We ran r2SCAN+rVV10 on the (001) Cs2 Fe1 Se4 V1 surface (P4222, No. 93) and found that its ionization energy is 1.91 eV.
When the (0001) F2 H1 Li6 N6 Tc3 surface (P63/mcm, No. 193) is calculated with r2SCAN, the ionization energy is 6.24 eV.
When the (10-14) C2 Mg1 O6 Sr1 surface (R-3, No. 148) is calculated with r2SCAN, the ionization energy is 6.32 eV.
We ran r2SCAN on the (001) Ag2 Nb1 O6 Sb1 surface (C2, No. 5) and found that its ionization energy is 5.56 eV.
We ran r2SCAN on the (111) Cs4 F10 Mg3 surface (Cmce, No. 64) and found that its ionization energy is 6.52 eV.
We ran r2SCAN on the (100) Rh2O3(II)-type iron sesquioxide surface and found that its ionization energy is 5.46 eV. When Fe2O3 (hematite (alpha, corundum type), R-3c) is measured, the ionisation energy is 6.6 eV (film, photoelectron spectroscopy).
We ran r2SCAN on the (001) Li1 O5 Sb1 Th3 surface (P4/nmm, No. 129) and found that its ionization energy is 2.08 eV.
We ran r2SCAN on the (11-2) Bi1 Cs4 In1 Sn2 surface (C2/c, No. 15) and found that its ionization energy is 1.87 eV.
We ran r2SCAN on the (100) Cs1 Ge2 Li1 surface (Fd-3m, No. 227) and found that its ionization energy is 2.40 eV.
When the (10-10) Be3 S5 Si1 surface (P63mc, No. 186) is calculated with r2SCAN, the ionization energy is 6.37 eV.
We ran r2SCAN+rVV10 on the (010) surface of Fr5Sr3PtBi3 (Pmn21) and found that its ionization energy is 2.53 eV.
We ran r2SCAN on the (01-18) surface of Cs3TlI4 (R-3m) and found that its ionization energy is 5.40 eV.
When the (110) Ag8 F32 K5 Sc1 surface (P422, No. 89) is calculated with r2SCAN, the ionization energy is 8.11 eV.
We ran r2SCAN on the (100) Na2 S4 W1 surface (Fd-3m, No. 227) and found that its ionization energy is 6.33 eV.
When the (20-21) surface of ZrO2 (P63/mmc) is calculated with r2SCAN, the ionization energy is 5.76 eV.
We ran r2SCAN on the (111) surface of CsNbN2 (Fd-3m) and found that its ionization energy is 2.65 eV.